First-principles data

Compound, Symmetry, System, Functional, Result, experiment
Li4ZnIrO6, C2, -, HSE06, theoretical band gap 1.9 eV, -
Cs2MgSnTe4, I-42m, -, r²SCAN+rVV10, volume 39 A^3/atom, -
nitratine (NaNO3), R-3c, -, r²SCAN+rVV10, ΔEf -1.1 eV per atom, formation enthalpy -0.9699 eV/atom (298 K)
MgMnFeOsO6, R3, -, r²SCAN with spin-orbit coupling in second variation, orbital magnetic moment of the most magnetic atom (r2SCAN) 0.016 Bohr magnetons, -
Cs3TaS4, Pnma, -, r²SCAN+rVV10, volume 35 A^3/atom, "volume 35.46 Å³/atom (153 K, diffraction)"
La2ThSnS3, Cc, -, HSE06, theoretical band gap 0.2 eV, -
Li4Mg3HgAs4, P-43m, -, r2SCAN, magnetic moment per atom 0.0 μB per atom, -
USi2, I41/amd, -, r2SCAN, maximum atomic magnetic moment μ_max 2.13 Bohr magnetons; saturation magnetization 0.00 T; unsigned degree of spin polarisation at EF 0.0 %; energy of the lowest non-ferromagnetic order relative to the ferromagnetic state -16 meV per magnetic atom, -
RbAgUSe3, Cmcm, -, r²SCAN+rVV10, magnetic moment per atom 0.0 μB per atom, -
B1 CaTe, -, NM calculation, r2SCAN, ΔEf -1.9 eV per atom, "CaTe (B1, Fm-3m): formation enthalpy -263.6 kJ/mol (298.15 K)"
K3Au5Si2, P-3m1, -, r2SCAN, ΔEf -0.4 eV per atom, -
IrZnGa, Fdd2, -, the learned potential PET-MAD, "relative energy ΔE of the lowest-energy competitor found (crystal = 0, both optimised only with a machine-learning force field) 9 meV/atom", -